First-principles data

Li32Ta31MoO64 [Cm] by DFT (r2SCAN) => average volume per atom 9.5 Å^3/atom
Cs₂CaBr₄ [I4/mmm] by DFT (r2SCAN) => average volume per atom 41.6 Å^3/atom
Ba₅In₅O₁₂ [P1̄] by DFT (r2SCAN) => average volume per atom 17.0 Å^3/atom
MgZn₃O₄ [Cm] by r2SCANh => average volume per atom 11.7 Å^3/atom
ScPdZn [P6̄2m] by DFT (r2SCAN) => average volume per atom 17.1 Å^3/atom
Cd₃ZnO₄ [Pmn2₁] by hybrid DFT (HSE06) => average volume per atom 15.1 Å^3/atom
ZrTiAs [Pnma] by r2SCAN+rVV10 => average volume per atom 17.6 Å^3/atom
MnAl₃ [Pnma], ISPIN = 1 by DFT (r2SCAN) => average volume per atom 14.5 Å^3/atom
gamma-Nb₅Si₃, ISPIN = 1 by DFT (r2SCAN) => average volume per atom 16.2 Å^3/atom [experiment: Nb5Si3 (I4/mcm): volume = 16.03 Å³/atom (diffraction)]
W₂Mo [Fmmm] by DFT (r2SCAN) => average volume per atom 15.8 Å^3/atom
KCuMg28Al2O32 [Cmmm], no spin by r2SCANh => average volume per atom 9.4 Å^3/atom
Nd2MgZrO6 [P21/c] by DFT (r2SCAN) => average volume per atom 12.9 Å^3/atom
Y₅ScN₆ [C2/m] by hybrid DFT (HSE06) => average volume per atom 14.0 Å^3/atom
Hg₄TeS₃ [Pmn2₁] by r2SCAN+rVV10 => average volume per atom 27.7 Å^3/atom
Pt₂Bi₃Te [P3̄m1] by r2SCAN+D4 => average volume per atom 26.6 Å^3/atom
Ir₁₆Ga₄₈Cl [Fmmm], ISPIN = 1 by DFT (r2SCAN) => average volume per atom 17.4 Å^3/atom
Cu₂PdGa [F4̄3m] by r2SCAN+rVV10 => average volume per atom 12.9 Å^3/atom
HgZn₇Te₈O₃₂ [C2] by r2SCANh => average volume per atom 11.4 Å^3/atom
Cd3ClF5 [R-3m] by r2SCAN+rVV10 => average volume per atom 14.8 Å^3/atom
two-layer pseudowollastonite (CaSiO₃) by r2SCAN+rVV10 => average volume per atom 13.0 Å^3/atom [experiment: volume = 13.27 Å³/atom (diffraction)]
BaAu₅ [P6/mmm] by DFT (r2SCAN) => average volume per atom 22.3 Å^3/atom [experiment: volume = 21.23 Å³/atom (diffraction)]
ZrAgZn [P4/nmm] by DFT (r2SCAN) => average volume per atom 17.9 Å^3/atom
CrNb8Mo7O32 [Fmmm] by r2SCAN+U => average volume per atom 11.8 Å^3/atom
barite-type BaMnO₄ by DFT (r2SCAN) => average volume per atom 15.2 Å^3/atom [experiment: volume = 15.10 Å³/atom (diffraction)]
Mn₁₂Fe₁₇ [I4̄3m] by DFT (r2SCAN) => average volume per atom 12.4 Å^3/atom
Ba₂₄Bi₁₅TaO₆₄ [R3m] by DFT (r2SCAN) => average volume per atom 18.5 Å^3/atom
Zr₅N₂ [C2/c] by DFT-PBEsol => average volume per atom 16.8 Å^3/atom
wulfenite (PbMoO₄) [I4₁/a] by hybrid DFT (HSE06) => average volume per atom 15.2 Å^3/atom [experiment: volume = 14.88 Å³/atom (diffraction)]
Sc2TeS [R3m] by DFT (r2SCAN) => average volume per atom 21.1 Å^3/atom
Cu₃PSe₂S₂ [Cmm2], ISPIN = 1 by DFT (r2SCAN) => average volume per atom 22.6 Å^3/atom
Mg₂ZrN₂ [P3̄m1] by r2SCAN+rVV10 => average volume per atom 13.6 Å^3/atom
Cu₂AlBO₄ [I4̄] by DFT (r2SCAN) => average volume per atom 9.4 Å^3/atom